First-principles data

[PBEsol] ZrWTi2C4 (I-4m2): elastic constant C33 = 627.3 GPa, elastic constant C44 = 180.7 GPa, Poisson's ratio (Hill average) = 0.213, longitudinal speed of sound in a polycrystal = 8.295 km/s, transverse speed of sound in a polycrystal = 5.007 km/s, elastic Debye temperature = 750.2 K
[WC] ordered Mg0.5Zn0.5O (P4/mmm), biaxially strained by +2.4% in the (110) plane: energy relative to the unstrained cell = 8.604 meV/atom, mean in-plane stress, positive in tension = 5.656 GPa
[PBEsol] WCo2Ag (P4/mmm), on the lattice of TaCo2Ag: mean distance to the nearest neighbour = 2.593 Å, mean distance from the W site to its 12 nearest neighbours = 2.661 Å
[r2SCAN] HfNbCN (P3m1): formation energy = -1.21 eV/atom
[PET-OMAD-S (machine-learned potential)] rock salt RbCl: longitudinal speed of sound in a polycrystal = 3.100 km/s, transverse speed of sound in a polycrystal = 1.713 km/s, elastic Debye temperature = 173.7 K [observed: longitudinal speed of sound 3.074 km/s (rock salt, 298 K, Hill average of single-crystal elastic constants, ultrasonic pulse), transverse speed of sound 1.66 km/s (at 298 K), Debye temperature 166.6 K (rock salt, 300 K, from elastic constants, Hill average of single-crystal elastic constants, ultrasonic pulse)]
[PBEsol] Ti2AlN (P63/mmc), biaxially strained by +2.4% in the (0001) plane: volume = 13.3 Å³/atom
[r2SCAN] SrGaSiH (P3m1), +3.6% biaxial (0001) strain at constant perpendicular cell length: calculated band gap = 0.48 eV
[PBEsol] ordered In0.5Al0.5N (R3m), biaxially strained by +1% in the (0001) plane: transverse speed of sound in a polycrystal = 3.711 km/s, elastic Debye temperature = 523.6 K